Calculated properties

We ran PET-OMat-S (machine-learned potential) on Ni2HgSn (P-3m1) and found that its shear modulus (Hill average) is 39.43 GPa, its Young's modulus (Hill average) is 105.5 GPa and its energy relative to the P-6m2 order is 23.90 meV/atom.
When zinc sulfide (ZnS) (No. 186) is calculated with MACE-MPA-0 (machine-learned potential), the volume is 20.2 Å³/atom. In the lab, ZnS (8-layer polytype, P63mc) shows a volume of 19.71 Å³/atom (diffraction).
When strontium calcium magnesium silicide (SrCa2MgSi2) (No. 31) is calculated with DFT (r2SCAN) (remark: doubtful: it includes the strain energy of another functional's geometry), the formation energy is -0.40 eV/atom.
We ran rev-vdW-DF2 on indium bismuth bromide (In2BiBr) (No. 187) (remark: doubtful) and found that its density of states within about 0.2 eV of the Fermi level is 0.101 states/eV per atom.
When Li2TaNbO6 (R3) is calculated with GW (G0W0@PBEsol), the calculated smallest direct gap is 5.154 eV.
When MgGeN2 (No. 156) is calculated with vdW-DF-C09, the formation energy is -0.64 eV/atom.
When AgIn (C2/m) is calculated with SCAN, the density of states within about 0.2 eV of the Fermi level is 0.302 states/eV per atom and the mean Fermi velocity is 12.58 10⁵ m/s.
We ran PBE+D3(BJ) on copper indium oxide (CuInO2) (No. 99) and found that its formation energy is -0.74 eV/atom.
We ran SevenNet-l3i5 (machine-learned potential) on cadmium mercury zinc telluride (Cd2HgZnTe4) (No. 156) (P3m1 order with 40% unlike pairs) and found that its energy relative to the P3m1 order with 20% unlike pairs is -0.308 meV/atom.
We ran DFT (PBE) on intermetallic Fe2Co3Ag3 (No. 99) (-0.75% uniaxial strain along [001]) (remark: doubtful) and found that its spin polarisation near the Fermi level is -50.48 %.
We ran PET-OMAD-S (machine-learned potential) on ZnZrSb2 (R3m) and found that its formation energy is 0.11 eV/atom.
When HfSi2O6 (No. 21) (at 4 GPa) is calculated with HSE06@PBE, the calculated smallest direct gap is 6.911 eV.
When hexagonal WO3 (P6/mmm) is calculated with DFT (PBE) (remark: doubtful), the hole mass (harmonic mean over directions) is 1.941 m_e.
We ran DFT (LDA) on zinc oxide (ZnO) (No. 129) (remark: doubtful) and found that its density of states within about 0.2 eV of the Fermi level is 0.055 states/eV per atom.
When GeSb2S4 (No. 166) is calculated with optB86b-vdW, the density of states within about 0.2 eV of the Fermi level is 0.407 states/eV per atom.
We ran DFT (PBEsol) on PbSi5C2Ge4 (No. 6) and found that its formation energy is 0.27 eV/atom.
We ran DFT (PBE) on VPtNi (C2/c) (+1.2% biaxial strain in the (001) plane) and found that its density of states within about 0.2 eV of the Fermi level is 0.774 states/eV per atom.
When CdMgSTe (No. 156) is calculated with WC, the calculated band gap is 0.53 eV.
When In2PAs (R3m) is calculated with GFN1-xTB (tight binding), the volume is 27.2 Å³/atom.
When CsCl-type ZnY (+1% biaxial strain in the (111) plane) is calculated with DFT (PBE) (remark: without LO-TO splitting), the highest zone-center phonon frequency is 156 cm-1.
When strontium zirconium titanium oxide (Sr2ZrTiO6) (No. 99) is calculated with DFT (PBE), the energy relative to the Amm2 structure is 7.05 meV/atom.
We ran DFT (r2SCAN) on CrMn2S3 (C2/m) and found that its density of states within about 0.4 eV of the Fermi level is 0.329 states/eV per atom, its spin polarisation near the Fermi level is -62.92 % and its largest spin moment on one atom is 3.631 μB.
When intermetallic Fe2CoNi (No. 225) is calculated with revPBE, the density of states within about 0.2 eV of the Fermi level is 1.441 states/eV per atom, the mean Fermi velocity is 2.052 10⁵ m/s, the spin polarisation near the Fermi level is -80.24 % and the largest spin moment on one atom is 2.765 μB.
When magnesium cadmium zinc sulfide (Mg3Cd3Zn2S8) (No. 12) is calculated with PET-OMat-S (machine-learned potential), the lowest optical phonon at the zone centre (negative if imaginary) is 11.79 cm⁻¹.
We ran DFT (PBE) on YSc2InN4 (P2/m) (+2.25% biaxial strain in the (001) plane, other dimensions held) and found that its calculated smallest direct gap is 0.783 eV.
We ran PET-MAD-S 1.6 (machine-learned potential) on intermetallic YZr (No. 187) (remark: without LO-TO splitting) and found that its highest zone-center phonon frequency is 154 cm-1.
When delta-WN (No. 187) is calculated with DFT (PBEsol), the resistivity times mean free path, ρλ (in the basal plane) is 5.406 10⁻¹⁶ Ω m² and the resistivity times mean free path, ρλ (along c) is 4.828 10⁻¹⁶ Ω m².
When intermetallic NaZn4Bi2 (No. 166) is calculated with MACE-MPA-0 (machine-learned potential) (remark: without LO-TO splitting), the highest zone-center phonon frequency is 157 cm-1.
We ran DFT (PBEsol) on beta-NbPO5 (No. 62) (-1% uniaxial strain along [100]) and found that its energy relative to the unstrained cell is 0.891 meV/atom and its uniaxial stress, positive in tension is -1.770 GPa.
When YScInN3 (P3m1) is calculated with DFT (r2SCAN) (remark: without LO-TO splitting), the highest zone-center phonon frequency is 604 cm-1.
When a freestanding sheet of SnSb2Te4 (+3% biaxial strain in its plane) is calculated with HSE06@PBE (remark: doubtful: the k-points may have missed a band edge, or a crossing of bands), the calculated band gap is 0.74 eV.
We ran WC on a freestanding sheet of zirconium tin selenide (ZrSnSe4) (+1% uniaxial strain along a shortest lattice vector) and found that its work function is 5.97 eV.